Computed values

Cd₂Cu [Fddd]
functional: r²SCAN with the coupling to phonons
Sommerfeld coefficient γ in r2SCAN, with any correction for spin-orbit coupling: 2.26 mJ/(mol K²)

VHfBr₆ [P-31m]
functional: r²SCAN+U
bulk modulus: 8 GPa

Fe4Pt [I4/m]
functional: r2SCAN
bulk modulus: 197 GPa

ZnBeTe2 [I-42d]
functional: r2SCAN
density: 5.38 g/cm³
energy above competing phases: 7 meV/atom
cohesive energy: 2.96 eV/atom

Ba(ClO₄)₂ (barium perchlorate) [Fddd]
functional: r²SCAN+rVV10
remark: or more
hole mass in the heaviest direction: 50 mₑ

Sn₂La₄I₃ [P-3m1]
functional: vdW-DF-cx
density: 5.87 g/cm³
energy above competing phases: 22 meV/atom
states at Fermi level: 0.34 per eV per atom

InPd₅Te [P4/mmm]
functional: r2SCAN
phonon-limited resistivity at 300 K along the best direction in r2SCAN: 22.13 μΩ cm
ratio of the highest to the lowest resistivity by direction in r2SCAN: 1.33
phonon-limited resistivity at 77 K by Ziman's formula in r2SCAN: 5.25 μΩ cm
rise of the phonon-limited resistivity with temperature at 300 K in r2SCAN: 0.347 % per K
Drude lifetime of the electrons at 300 K: 14.74 fs
plasma energy in r2SCAN: 3.54 eV

Ca₂NiO₆H₆ [P2₁/c]
functional: r²SCAN+U
formation energy: -1.77 eV per atom

Hf₂O [Pnnm]
functional: Ziman's formula (on r²SCAN's electron-phonon coupling, with PBEsol's spin-orbit correction)
rise of the phonon-limited resistivity with temperature at 300 K in r2SCAN, with any correction for spin-orbit coupling: 0.383 % per K

Zn5Se4S [R3m]
functional: HSE06
calculated band gap: 2.37 eV
experiment: ZnS0.2Se0.8 (P63mc): band gap = 2.84 eV (nanostructure, UV-vis absorption edge)

Pr₂O₂Se (praseodymium oxyselenide) [P-3m1]
functional: r2SCAN
bulk modulus: 105 GPa

GaInAg₂S₄ [I-4], (121) surface
functional: r2SCAN
surface energy: 0.56 J/m²

AlPO₄ (aluminum phosphate) [I-4]
functional: r2SCAN
electronic permittivity by r2SCAN: 2.10
experiment: AlPO4 (P3221): electronic permittivity = 2.35 (along c, optical value quoted from Weber's handbook)

CoRa₂O₃ [Immm], (001) surface, no spin
functional: r²SCAN+rVV10
ionization potential: 1.59 eV

W2OsB2 [Pnnm], (031) surface
functional: r2SCAN
work function: 4.94 eV

ordered W₀.₇₅Mo₀.₂₅Se₂ [P-6m2]
functional: r²SCAN+rVV10
density: 8.57 g/cm³
energy above competing phases: 1 meV/atom
cohesive energy: 5.05 eV/atom